Simulation summary

SevenNet-0 (machine-learned potential) predicts that ZrZn3 [#194] has an E_form of -0.27 eV atom⁻¹.

PBEsol gives Ti2Fe4SnC [#123] (at 5 gigapascals) a density of states at the Fermi level of 0.193 states/eV per atom.

r2SCAN predicts that ordered Ga0.25Al0.75N [#215] (-1% isotropic strain within the (001) plane) has a computed band gap of 3.94 eV. Experiment gives Ga0.25Al0.75N (alloy, wurtzite, P63mc) a band gap of 5.25 eV (film, 300 K, deep-UV photoluminescence).

PBEsol predicts that moissanite-6H (silicon carbide) (+3% isotropic strain within the (0001) plane) has a relative change in the (0001) interplanar spacing of -0.590 %.

PBE gives fluorite-type nickel disilicide (uniaxially strained by +3.6% along [001], zero transverse strain) a lowest optical phonon frequency at Γ (imaginary shown as negative) of 275.6 cm-1.

PBEsol gives wurtzite-derived zinc silicon nitride (at 5 gigapascals) an average volume per atom of 10.0 Å³/atom.

PBE predicts that a sheet of GeSb2SeTe3 (remark: doubtful) has a conduction band minimum below the vacuum level of 4.07 eV.

PET-OMAD-S (machine-learned potential) gives β′-AgZn [#221] (uniaxial strain ε = -0.5% along [111]) a total energy per atom referenced to zero strain of 0.192 meV/atom and a tension-positive uniaxial stress of -0.817 GPa.

AM05 gives Ag2PbGeTe4 [#40] (-1.6% isotropic strain within the (001) plane) an average volume per atom of 30.3 Å³/atom.

optB86b-vdW gives ZrGe2SiO8 [#35] (remark: doubtful: it includes the strain energy of another functional's geometry) an E_form of -2.43 eV atom⁻¹.

PBE predicts that HfC [P63mc] (-1% biaxial strain in the (0001) plane) (remark: doubtful) has an ε(0) of 20.3.

GFN1-xTB (tight binding) gives CaTi2O5 [#59] (remark: doubtful: it relaxed to a cell whose proportions differ from the given one's by over 8%) a conduction-band effective mass of 2.24 mₑ.

PBEsol gives orthorhombic barium chloride [#62] (-0.75% isotropic strain within the (100) plane) a unit cell dimension a of 7.839 Å, a cell length b of 4.651 Å, a c of 9.290 Å, a density of 4.083 g/cc, a mean NN distance of 3.074 Å and a minimum distance from Ba to its nearest neighbors of 3.020 Å. When BaCl2 (Pnma) is measured, a = 7.878, b = 4.731, c = 9.415 Å (diffraction, on the paper's own axes). When unstrained BaCl2 (Pnma) is measured, the density is 3.9 g/cm³ (given as relative density).

PBE+U gives NaGd3F10 [#225] an E_form of -4.19 eV atom⁻¹.

Tersoff (force field) predicts that Ge5Si9 [#160] has an average volume per atom of 20.9 Å³/atom.

PET-MAD-S 1.6 (machine-learned potential) predicts that Ba2TiMoO6 [P4/mmm] has a bulk modulus B0 of 169 GPa.

PBE gives ordered Ta0.5Nb0.5N [#5] (-1% isotropic strain within the (010) plane) a density of states within about 0.4 eV of the Fermi energy of 0.126 states/eV per atom, a total energy per atom referenced to zero strain of 4.518 meV/atom and a half-trace of the in-plane stress tensor (compression negative) of -6.237 GPa.

WC predicts that In2GaAlN4 [#156] (P3m1 ordered phase, 10% dissimilar pairs) (remark: doubtful: it includes the strain energy of another functional's geometry) has an E_form of -0.59 eV atom⁻¹.

rigid-ion Morse (force field) gives cubic barium tin oxide [#221] (-1.2% isotropic strain within the (110) plane) (remark: without LO-TO splitting) a highest Γ-point phonon frequency of 703 cm-1. Measurements on BaSnO3 (cubic perovskite, Pm-3m) find a highest zone-centre phonon of 723 cm⁻¹ (single crystal, LO3 mode, flux-grown, far-IR spectroscopy).

PET-OMat-S (machine-learned potential) gives TaWO4 [#113] (uniaxial strain ε = +3% along [100]) a total energy per atom referenced to zero strain of 4.082 meV/atom and a tension-positive uniaxial stress of 3.399 GPa.

r2SCAN predicts that Pt2AgZn [Pmmm] has an E_form of -0.29 eV atom⁻¹.

r2SCAN predicts that K2SeBr6 [Fm-3m] (-1% uniaxial strain along [110]) has an average volume per atom of 31.9 Å³/atom. Experiment gives unstrained K2SeBr6 (Fm-3m) a volume of 30.91 Å³/atom (diffraction).

r2SCAN gives Pb2TiRuO6 [#25] (-0.8% isotropic strain within the (001) plane) a magnetic moment of 0.20 μ_B/atom.

HSE06 predicts that PrBi2O4Cl [#123] has a magnetic moment of 0.24 μ_B/atom.